PBEsol gives In3Al2As5 (I-4m2) a volume of 25.9 Å^3/atom.
PBEsol gives Nb4TaMo3 (P4/mmm) a volume of 16.6 Å^3/atom.
EAM (force field) predicts that Ti5Al2 (C2/m) (at 3 GPa) (remark: doubtful: it relaxed to a cell whose proportions differ from the given one's by over 8%) has a volume of 16.7 Å^3/atom.
r2SCAN predicts that NaPtO6I (P312) has a volume of 13.1 Å^3/atom.
r2SCAN gives Rb2CsTcO4 (I-4) a volume of 22.4 Å^3/atom.
HSE06 predicts that lutetium monosilicate (Lu2SiO5) (C2/c) has a volume of 11.1 Å^3/atom. Experiment gives Lu2SiO5 (P21/c) a volume of 12.04 Å³/atom (diffraction).
PBEsol predicts that CsAuO2 (Cmcm) has a volume of 24.2 Å^3/atom.
PET-OMAD-S (machine-learned potential) gives CrB-type vanadium monoboride (-1.6% uniaxial strain along [010]) a volume of 8.8 Å^3/atom. Experimentally, unstrained VB (Cmcm) has a volume of 9.43 Å³/atom (diffraction).